Within LAK, the (110) surface of LiI in Fm-3m (10.5 Å film) is found to have a CBM depth below vacuum of 1.85 eV. In experiments on LiI (Fm-3m), the electron affinity is 1.4 eV.
Within PET-OMat-S (machine-learned potential), a neutral P vacancy (VP) (next to 3 Al and 1 Ga) in InGaAlP3 in P3m1, trigonal (36-atom cell, chemical potentials of the pure elements) is found to have a defect formation energy of 3.77 eV.
Within PET-OMat-S (machine-learned potential), HfZrCrN3 in I4mm (remark: without LO-TO splitting) is found to have a highest-frequency Γ mode without LO–TO splitting of 665 cm⁻¹.
Within PBEsol, the (001) face of beta-TaNO in P21/c, monoclinic (7.7 Å slab) is found to have a mean NN distance of 1.954 Å, a geometric slab thickness excluding atomic radii of 7.283 Å and a shortest interatomic distance of 1.910 Å.
Within r2SCAN, Sr3Zr2NbO9 in P-3m1, trigonal is found to have a ΔEf of -3.37 eV per atom.
The (110) face of alpha-KBH4 in F-43m, cubic (11.9 Å slab) was studied in RPBE+D3, where its VBM depth below vacuum equals 6.39 eV.
Within LDA, the neutral H interstitial (H(i)) in Hf6O in P-31c, trigonal (supercell of 42 atoms, under hafnium-rich conditions) (remark: doubtful: it includes the strain energy of another functional's geometry) is found to have a defect formation energy of -0.61 eV.
The (110) face of B2 YRh in Pm-3m, cubic (7.2 Å slab) was studied in PBEsol, where its γ_surf equals 1.46 J/m².
Within PBEsol, a neutral C self-interstitial (C(i)) in TiNbCN in R3m, rhombohedral (supercell of 28 atoms) is found to have a N(E) within ~0.4 eV of EF of 0.360 states/eV per atom.
Within BLYP, the (11-20) face of Li4CdP2 in R-3m, rhombohedral (10.9 Å slab) is found to have a γ_surf of 0.46 J/m².
P incorporated on the Se sublattice (PSe) (3-fold site) in Sc2Se2Te in R3m, rhombohedral (biaxial ε∥ = -1% on (0001), 7.14% P) was studied in PBE+D3(BJ), where its a-axis lattice constant equals 3.841 Å, its c-axis length equals 28.46 Å, its average of the 3 shortest interatomic distances from the doping site equals 2.476 Å and its change in average atomic volume equals -0.249 %.
Within MACE-MPA-0 (machine-learned potential), the (010) face of VCoSi in Pnma, orthorhombic (8.8 Å slab) is found to have a γ_surf of 2.71 J/m².
Within HSE06@PBE, the (001) surface of alpha-cristobalite SiO2 in P41212 (7.1 Å film) is found to have a CBM depth below vacuum of 4.07 eV. In the lab, SiO2 (phase not stated) shows an electron affinity of 0.9 eV.
Within PBE+D3(BJ), V substituting for Sn in HfSnSe4 in P-3m1 (1 in 4) is found to have an a-axis lattice constant of 3.746 Å, a c-axis length of 11.96 Å, an average of the 6 shortest interatomic distances from the doping site of 2.536 Å and a change in average atomic volume of -3.121 %.
The (110) surface of Mo in Im-3m (4.4 Å film) was studied in WC, where its work function Φ equals 4.48 eV. When it is measured, the work function is 4.95 eV ((110) face).
In3Al2GaN6 in C2/m, monoclinic was studied in r2SCAN, where its theoretical E_gap equals 1.89 eV.
A neutral Ti vacancy (VTi) in B27 TiSi (supercell of 32 atoms, under silicon-rich conditions) was studied in PBEsol (remark: doubtful: it includes the strain energy of another functional's geometry), where its defect formation energy equals 1.90 eV.
GeSiC2 in P3m1 was studied in PBEsol, where its atomic volume equals 11.1 Å³ per atom.
Within PBEsol, the (11-20) surface of Ba2N in R-3m (9.9 Å film) is found to have a γ_surf of 0.35 J/m².
ZnCdGeSiO6 in R3, rhombohedral was studied in PBE+D3(BJ), where its atomic volume equals 10.4 Å³ per atom.
The (110) face of HfTaC2 in P4/mmm, tetragonal (11.3 Å slab) was studied in PBEsol, where its N(E) within ~0.2 eV of EF equals 0.312 states/eV per atom.
Within LDA, a nanosheet of SnTe in R-3m, rhombohedral (layer number N = 1) is found to have a VBM depth below vacuum of 4.56 eV.
TaNb3V2C6 in C2/m, monoclinic was studied in PBEsol, where its N(E) within ~0.4 eV of EF equals 0.419 states/eV per atom.
The (11-20) face of In2Al3P2As3 in R3m, rhombohedral (8.2 Å slab) was studied in SevenNet-l3i5 (machine-learned potential), where its γ_surf equals 0.58 J/m².